Calculated properties

According to r2SCAN, LaRhGe in Pnma has an enthalpy of formation of -0.94 eV per atom.
At the r2SCAN level, Tm2O3 (thulia) in Ia-3 shows an enthalpy of formation of -4.01 eV per atom. Measurements on Tm2O3 (Ia-3) find a formation enthalpy of -1889 kJ/mol, or -3.915 eV/atom (powder, 298 K, combustion calorimetry).
According to r2SCAN, LiIr2Si in Fm-3m has an enthalpy of formation of -0.74 eV per atom.
At the r2SCAN level, Ag4Bi2O5 in Pnna shows an enthalpy of formation of -0.67 eV per atom.
At the r2SCAN level, CaRu3O12 in Cc shows an enthalpy of formation of -1.03 eV per atom.
According to r2SCAN, CaAl2Si2-type BaMg2As2 in P-3m1 has an enthalpy of formation of -1.15 eV per atom.
According to r2SCAN, LaCo2Ga in Pmma has an enthalpy of formation of -0.29 eV per atom.
According to r2SCAN, Ca3Ru2O7 in Cmc21 has an enthalpy of formation of -2.26 eV per atom.
According to r2SCAN+U, CaFeO(AsO4) in C2/c has an enthalpy of formation of -2.15 eV per atom.
According to r2SCAN, TaAu in P4/mmm has an enthalpy of formation of -0.04 eV per atom.
At the r2SCAN+rVV10 level, CuInSnS4 in Imma shows an enthalpy of formation of -0.61 eV per atom.
At the r2SCAN level, Ti3Se4 in Cmm2 shows an enthalpy of formation of -1.29 eV per atom.
At the r2SCAN level, Ti2N (dititanium nitride) in P4/nmm shows an enthalpy of formation of -1.37 eV per atom. Measurements on Ti2N (P42/mnm) find a formation enthalpy of -397.4 kJ/mol, or -1.373 eV/atom (handbook value quoted as experimental).
At the r2SCAN level, Ruddlesden–Popper Sr4Ru3O10 in Cmce shows an enthalpy of formation of -2.18 eV per atom.
At the r2SCAN level, CaPtIn2 in Cmcm shows an enthalpy of formation of -0.83 eV per atom.
According to r2SCAN, K2B4O7 (dipotassium tetraborate) in P-1 has an enthalpy of formation of -2.57 eV per atom. In experiments on K2B4O7 (phase not stated), the formation enthalpy is -3326.3 kJ/mol, or -2.6519 eV/atom (298 K).